DFT results

Crystal, Space group, System, measured, Theory, Remark, Calculated electronic band gap [eV]
ScInN2, R-3m, -, -, rSCAN, -, 2.31
K2CdSiSe4, I-4, "+1.5% uniaxial strain along [110], other dimensions held", -, LAK, -, 2.56
ScInSiGeO7, P1, -, -, r²SCAN, -, 3.99
perovskite-type RbNbO3, Amm2, -, -, GW (G0W0@PBE), -, 3.50
Ga4PAs3, P3m1, at 4.5 GPa, "Ga4PAs3 (alloy, F-43m): band gap = 1.72 eV (film, photoluminescence)", HSE06@PBE, -, 1.49
HgIn, R-3m, +1.2% biaxial strain in the (0001) plane, "unstrained HgIn (R-3m): band gap = 0 eV (a metal, no gap)", r²SCAN, -, 0.00
LiBr, Fm-3m, on the lattice of LiCl, "unstrained LiBr (NaCl structure, Fm-3m): band gap = 7.6 eV", HSE06@PBE, -, 6.86
SnPbSTe, Pmn21, on the lattice of SnCdSTe, -, rev-vdW-DF2, -, 0.29
Ir5Sn7, I4mm, -4.5% biaxial strain in the (001) plane, -, GGA-PBEsol, -, 0.00
Cd4Zn2Se3Te3, Cm, -1.2% uniaxial strain along [010], -, GGA-PBE, -, 0.41
GeHf2N4, P21/m, -, -, GGA-PBEsol, -, 1.61
AlB4N3As2, Cm, at 4 GPa, -, optB88-vdW, doubtful: the gap is so narrow that the bands may be crossed or inverted, 0.14
Fe2Ni3, P-3m1, -, -, revTPSS, -, 0.00
ZrHfO4, P-4m2, -, -, GGA-PBE, -, 4.25
Cu3VSe2S2, Cmm2, -1.2% biaxial strain in the (010) plane, -, GGA-PBE, -, 0.83
InNaO, P4/mmm, -, -, LDA, -, 0.00
Pb2HfSnO6, P4mm, -0.5% biaxial strain in the (001) plane, -, rev-vdW-DF2, -, 2.36
SnSiO4, Cmmm, -, -, GW (G0W0@PBE), -, 4.14
TiO2(B), C2/m, -, "band gap = 3.0 eV (TiO2 (B), n-type)", HSE03, -, 4.05
NbW3S8, Pmm2, +1.2% uniaxial strain along [001], -, PBE+D3(BJ), -, 0.00
Mg3ZnO4, C2/m, "+1.5% biaxial strain in the (001) plane, other dimensions held", -, GGA-PBE, -, 2.81
NbMoAl10, P312, -, -, GGA-PBEsol, -, 0.00
rock-salt CaS, Fm-3m, -0.75% biaxial strain in the (001) plane, unstrained CaS (Fm-3m): band gap = 4.41 eV, PBE0, -, 4.12
WSSe, P-3m1, -2.4% uniaxial strain along [1-100], "WSSe (P3m1): optical gap = 1.89 eV (film, 1 layer, 4 K, reflectance contrast and photoluminescence)", GFN1-xTB (tight binding), -, 1.43
InAlO3, P63/mmc, -, -, rSCAN, -, 2.99
HfZr3S8, P-43m, -, -, PBE0@PBE, -, 2.79
Ba2SnTiO6, P4/mmm, "+1% biaxial strain in the (110) plane, other dimensions held", -, GGA-PBEsol, -, 1.82
ScSnSbS4, -, sheet, -, HSEsol, -, 1.31